Simulation summary

When Cd$_{3}$SeTe$_{5}$Zn$_{3}$ [P3m1] is calculated with Stillinger-Weber (force field) (remark: without LO-TO splitting), the highest zone-center phonon is 288 cm-1.

When Ga$_{5}$P$_{4}$Sb [Imm2] is calculated with DFT (PBEsol) (remark: without LO-TO splitting), the highest zone-center phonon is 375 cm-1.

When CNS$_{2}$Y$_{4}$ [P2/m] is calculated with PET-OMat-S (machine-learned potential) (remark: without LO-TO splitting), the highest zone-center phonon is 466 cm-1.

When AgAlF$_{6}$K [C2] is calculated with r2SCAN meta-GGA (remark: without LO-TO splitting), the highest zone-center phonon is 616 cm-1.

When Mo$_{3}$O$_{12}$W [P1] (-3% (001) biaxial strain) is calculated with r2SCAN meta-GGA (remark: without LO-TO splitting), the highest zone-center phonon is 1039 cm-1.

When Ruddlesden-Popper Ba$_{2}$O$_{4}$Sn (+0.8% (001) biaxial strain) is calculated with r2SCAN meta-GGA (remark: without LO-TO splitting), the highest zone-center phonon is 576 cm-1.

When Al$_{4}$NbZr [F$\bar{4}$3m] is calculated with DFT (PBEsol) (remark: without LO-TO splitting), the highest zone-center phonon is 524 cm-1.

When O$_{2}$SY$_{2}$ [P6$_{3}$/mmc] is calculated with r2SCAN meta-GGA (remark: without LO-TO splitting), the highest zone-center phonon is 564 cm-1.

We ran r2SCAN meta-GGA on Ag$_{2}$CdS$_{4}$Sn [Pm] (uniaxial strain ∥ [100]: +4.5%) (remark: without LO-TO splitting) and found that its highest zone-center phonon is 349 cm-1.

When HfN$_{2}$Zn [I$\bar{4}$2d] ((001)-plane biaxial strain: +2.4%, cell clamped out of plane) is calculated with r2SCAN meta-GGA (remark: without LO-TO splitting), the highest zone-center phonon is 729 cm-1.

When CsO$_{4}$TaTl$_{2}$ [Cm] is calculated with SevenNet-l3i5 (machine-learned potential) (remark: without LO-TO splitting), the highest zone-center phonon is 811 cm-1.

We ran DFT-LDA on 1T-Te$_{2}$Zr [P$\bar{3}$m1] (uniaxial strain ∥ [1$\bar{1}$00]: +3%) (remark: without LO-TO splitting) and found that its highest zone-center phonon is 219 cm-1.

Measurements on SrTiO3 (cubic perovskite, Pm-3m) find a highest zone-centre phonon of 546.1 cm⁻¹ (single crystal, 300 K, FTIR reflectivity). We ran SOGGA on SrTiO3 [R-3] (remark: without LO-TO splitting) and found that its highest zone-center phonon is 690 cm-1.

We ran PET-OMat-S (machine-learned potential) on Cd2SnS2Se [P3m1] (on the lattice of Pb2SnS2Se) (remark: doubtful: a control may not isolate what it is meant to, or may not be quite as described; without LO-TO splitting) and found that its highest zone-center phonon is 218 cm-1.

We ran r2SCAN meta-GGA on BeCd2Te3 [P3m1] (-2.4% biaxial strain in the (0001) plane) (remark: without LO-TO splitting) and found that its highest zone-center phonon is 475 cm-1.

As measured, Cu3SbS4 (I-42m) has a highest zone-centre phonon of 340 cm⁻¹ (nanostructure, micro-Raman). We ran DFT (PBEsol) on famatinite Cu3SbS4 [I-42m] (+0.8% biaxial strain in the (100) plane) (remark: without LO-TO splitting) and found that its highest zone-center phonon is 303 cm-1.